formula & symmetry & system & method & remark & result & experiment \\
\hline
LuCrO$_3$ & No. 62 & at 9 GPa & PBE+U & not the ground state & highest spin magnetic moment among all atomic sites 2.804 μ_B & LuCrO3 (Pnma): ordered moment = 2.76 μB (for Cr, at 1.5 K, by neutron diffraction, on a powder) \\
ErNbO₄ & I4̄m2 & - & r2SCAN & - & D(E) averaged from about 0.2 eV below to about 0.2 eV above E$_F$ 0.922 states/eV per atom; spin polarization P close to the Fermi level -99.99 %; highest spin magnetic moment among all atomic sites 2.932 μ_B & - \\
Hf$_5$VC$_4$ & No. 164 & - & LAK & - & D(E) averaged from about 0.2 eV below to about 0.2 eV above E$_F$ 0.283 states/eV per atom & - \\
Mg$_3$ZnO$_4$ & No. 12 & - & PBEsol & - & shortest distance between zinc and a neighbouring atom 2.134 angstrom & - \\